DFT results

When CdZrNi2In (space group No. 65) is calculated with RPBE, the theoretical bandgap is 0.00 eV.

When Ge3Si3N8 (space group No. 146) is calculated with vdW-DF-cx, the theoretical bandgap is 3.06 eV.

When ZrO2 (space group No. 60) is calculated with HSE06@PBE, the theoretical bandgap is 5.81 eV. In experiments on ZrO2 (phase not stated), the band gap is 5.8 eV (gate oxide).

We ran MS2 on purple gold (AuAl2) (external pressure of 12 GPa) and found that its theoretical bandgap is 0.00 eV. Experiment gives AuAl2 (Fm-3m) at ambient pressure a band gap of 0 eV (a metal, no gap).

When Ge3Br2I4 (space group No. 164) (+2% biaxial strain in (0001), no Poisson relaxation) is calculated with rev-vdW-DF2, the theoretical bandgap is 1.22 eV.

We ran PBE+D4 on monoclinic InGaO3 (space group C2/m) (-0.5% uniaxial strain along [010]) and found that its theoretical bandgap is 1.48 eV. Experiment gives unstrained InGaO3 (β-Ga2O3 type, C2/m) a band gap of 3.3 eV (approximate).

When Ta2Nb3P5 (space group No. 71) is calculated with LAK, the theoretical bandgap is 0.00 eV.

We ran GW (G0W0@PBE) on GaAlPSb (space group No. 156) and found that its theoretical bandgap is 0.76 eV.

We ran PBE on Ti2SiGe (space group No. 47) (+2.4% biaxial strain in (100), no Poisson relaxation) and found that its theoretical bandgap is 0.00 eV.

When LaSO (space group No. 64) (biaxial ε∥ = -0.75%, (001) plane) is calculated with HSE06@PBE, the theoretical bandgap is 2.57 eV. In the lab, unstrained LaSO (Cmce) shows a band gap of 2.56 eV (powder, diffuse reflectance).

We ran PBE0@PBE on SnSi2O6 (space group No. 21) and found that its theoretical bandgap is 5.92 eV.

We ran r²SCAN+rVV10 on dhcp Fe (space group No. 194) (remark: doubtful) and found that its theoretical bandgap is 0.00 eV. Measurements on Fe (Im-3m) find a band gap of 0 eV (a metal, no gap).

We ran PBE on B2 CoGa (space group No. 221) (under uniaxial strain of -1.6% in the [111] direction) and found that its theoretical bandgap is 0.00 eV.

When AcBr3 (space group No. 176) is calculated with rev-vdW-DF2, the theoretical bandgap is 4.05 eV.

We ran PBE on ZnGePAs (space group No. 160) (biaxial ε∥ = +2%, (0001) plane) and found that its theoretical bandgap is 0.00 eV.

We ran GW (G0W0@PBEsol) on ScCuS2 (space group No. 156) and found that its theoretical bandgap is 1.83 eV. Experimentally, it has a band gap of 2.05 eV (powder, diffuse reflection spectroscopy).

When K2Na2H4SeS3 (space group No. 8) (under +4.5% shear between [100] and [010]) is calculated with HSE03, the theoretical bandgap is 3.71 eV.

We ran PBE on Pb2SeTe (space group P3m1) and found that its theoretical bandgap is 1.10 eV. When PbSe0.5Te0.5 (alloy, Fm-3m) is measured, the band gap is 0.3 eV (300 K, optical gap).

When galena (PbS) (external pressure of 1 GPa) is calculated with PBE, the theoretical bandgap is 0.38 eV. Experiment gives PbS (Fm-3m) at ambient pressure a band gap of 0.41 eV (powder, diffuse reflectance).

When Ga4Al2PAs5 (space group No. 8) (+3% biaxial strain in (100), no Poisson relaxation) is calculated with PBE0@PBE, the theoretical bandgap is 1.79 eV.

We ran PBEsol on TiSiO4 (space group No. 65) (in the unit cell of SnSiO4) and found that its theoretical bandgap is 0.95 eV.

We ran LDA (VWN) on B31 NiSi (under uniaxial strain of +1% in the [010] direction) and found that its theoretical bandgap is 0.00 eV. When unstrained NiSi (Pnma) is measured, the band gap is 0 eV (metallic, no gap).

When Pb2ZrTiO6 (space group No. 99) is calculated with HSE06, the theoretical bandgap is 3.52 eV.

When FePtPdNi (space group Pmmm) (+2% uniaxial strain along [010]) is calculated with WC, the theoretical bandgap is 0.00 eV.

When ScIn2Al2N5 (space group No. 160) is calculated with optB88-vdW, the theoretical bandgap is 1.26 eV.

When ZnCdGaAl3O8 (space group No. 160) is calculated with AM05, the theoretical bandgap is 2.95 eV.

When CsTlI2 (space group No. 164) is calculated with PBE0@PBE, the theoretical bandgap is 4.35 eV.

We ran PW91 on TiN (space group No. 225) (in the unit cell of TiC) and found that its theoretical bandgap is 0.00 eV. Measurements on unstrained TiN (rock-salt (B1), Fm-3m) find a band gap of 0 eV (a metal, no gap).

When MoGa4 (space group No. 71) (in the unit cell of CrGa4) is calculated with PBEsol, the theoretical bandgap is 0.00 eV.

We ran LDA on Fe2Co3Pt3 (space group No. 69) and found that its theoretical bandgap is 0.00 eV.

We ran PBE on SiGe (space group No. 6) (+2% biaxial strain in (001), no Poisson relaxation) and found that its theoretical bandgap is 0.17 eV. When Si0.5Ge0.5 (alloy, amorphous) is measured, the optical gap is 1.45 eV (film, hydrogenated a-Si,Ge:H, about 50 at.% Ge, glow discharge, Tauc plot).

We ran WC on Ag5As (space group No. 155) and found that its theoretical bandgap is 0.00 eV.